DFT results

With HSE06, we obtain for CuAg2NbS3Te [Cc] a computed E_gap of 2.2 eV.
Calculations on Li2HgSnS2Te2 [C2] (+1.8% shear strain between [010] and [001]) with r2SCAN yield a computed minimum direct band gap of 1.441 eV.
Calculations on C8H10BrNO [P-1] with r2SCAN+D3(BJ) yield a conduction-band effective mass of 2.77 m_e.
Calculations on Ba3ZrTi2O9 [Cmmm] (at 6 GPa) with WC yield a conduction-band effective mass of 0.56 m_e.
With HSE03+SOC, we obtain for B4NP2As [P3m1] (at 7.5 GPa) a computed E_gap of 0.4 eV.
In experiments on PtFe (P4/mmm), the formation enthalpy is -45.9 kJ/mol (give or take 0.02). Calculations on L10 PtFe [P4/mmm] with WC (remark: not the ground state) yield a formation energy per atom of -0.2 eV atom⁻¹.
Calculations on Ga4In3N7 [R3m] with PBEsol yield a formation energy per atom of 0.0 eV atom⁻¹.
With rVV10, we obtain for Hf4NbS8Te2 [P3m1] a c33 of 44.50 GPa, a c44 of 10.40 GPa and a ν_VRH of 0.242.
Calculations on Cd5HgO6 [C2/m] (under biaxial strain of -0.8% in the (001) plane) with SevenNet-0 (machine-learned potential) yield an elastic strain energy of 1.002 meV per atom and a mean in-plane stress (negative in compression) of -1.447 GPa.
With PET-MAD-S 1.6+D3(BJ) (machine-learned potential), we obtain for C4H8N2O2Se [P-1] (under biaxial strain of +1% in the (010) plane) an atomic volume of 10 Å³ per atom.
Calculations on InCo4NiSe8 [F-43m] with PBEsol yield a formation energy per atom of -0.3 eV atom⁻¹.
With HSE06+D3(BJ), we obtain for ZrPt2Se6 [P-31m] (remark: doubtful: it includes the strain energy of another functional's geometry) a formation energy per atom of -0.7 eV atom⁻¹.